Computed values

Compound & Space group & Case & Functional & Remark & Result & experiment \\
\hline
hafnium germanate & Cmmm & +3% biaxial strain in (001), no Poisson relaxation & HSE06@PBE & - & calculated minimum direct energy gap 3.283 eV & - \\
In$_5$AlP$_4$As$_2$ & Cm & - & MACE-MPA-0 (machine-learned potential) & - & bulk modulus B 68 GPa & - \\
Ca$_2$TiSnO$_6$ & I4/m & - & GGA-PBE & doubtful & m$_h$* (harmonic average over directions) 2.280 m_e & - \\
GaSe & - & sheet, on the lattice of GaTe & HSE06@PBE & - & conduction band minimum below the vacuum level 4.4 eV & - \\
Sc$_2$GaN$_3$ & P$\bar{3}$m1 & constrained to the Sc$_2$AlN$_3$ lattice & HSEsol & - & calculated minimum direct energy gap 3.083 eV & - \\
ordered Si$_{0.5}$Ge$_{0.5}$ & Pmm2 & +2.4% biaxial strain in (001), no Poisson relaxation & GFN1-xTB (tight binding) & without LO-TO splitting & highest-frequency Γ mode without LO–TO splitting 359 cm⁻¹ & Si0.5Ge0.5 (diamond-type random alloy, Fd-3m): highest zone-centre phonon 490 cm⁻¹ (film, 300 K, Raman scattering) \\
Co$_6$PdNi & Pm & - & GGA-PBEsol & - & lattice parameter along the a axis 4.333 Å; length of lattice vector b 2.501 Å; lattice parameter c 8.237 Å; density ρ 9.796 g/cm^3; mean nearest-neighbour (NN) spacing 2.441 Å; β (conventional cell) 99.89 ° & - \\
Fe3CoB2 & Fmm2 & - & PBE+rVV10L & - & DOS near E$_F$ (about ±0.2 eV) 0.735 states/eV per atom; spin polarisation in the vicinity of the Fermi level -17.26 %; largest local magnetic moment (spin contribution) 1.953 Bohr magnetons & - \\
Mg$_4$SnGeSi$_2$N$_8$ & P1 & - & r²SCAN & - & m$_h$* (harmonic average over directions) 1.718 m_e & - \\
Pb3ZrTi2O9 & Pmm2 & - & HSE03 & - & calculated bandgap energy 3.1 eV & - \\
Ba$_3$Al$_2$Pb$_2$ & Immm & - & PET-MAD-S 1.6 (machine-learned potential) & - & VRH shear modulus G 19.91 GPa; E$_{Hill}$ 48.81 GPa; ν (Hill average) 0.226; v$_L$ (polycrystal) 3.152 km/s; polycrystalline transverse sound velocity 1.877 km/s; θ$_D$ from the mean sound velocity 185.7 K & - \\
AlB2-type holmium diboride & - & - & GGA-PBE & - & magnetic moment 1.3 μB per atom & net moment 3 μB/atom (in a field of 5 T, at 2 K, by magnetisation, on a single crystal) \\
Na$_2$HCl & R$\bar{3}$m & (10$\bar{1}$0)-plane biaxial strain: +1% & PBEsol+D3(BJ) & - & lowest zone-centre optic mode frequency (negative when imaginary) 145.6 cm⁻¹ & - \\
ZnPbCl$_6$ & - & 2D sheet & LDA & doubtful & m$_h$* (harmonic average over directions) 2.664 m_e & - \\
CrNbS$_4$ & Cmmm & alternating spin-up and spin-down (110) planes & HSE & - & calculated bandgap energy 0.0 eV & - \\
ε-titanium(II) hydride & I4/mmm & (001)-plane biaxial strain: +1.6% & GGA-PBEsol & - & DOS near E$_F$ (about ±0.2 eV) 0.294 states/eV per atom; Fermi-surface average of v$_F$ 3.024 10⁵ m/s; strain energy per atom 1.725 meV atom⁻¹; avg. in-plane stress (+ = tension) 3.082 GPa & - \\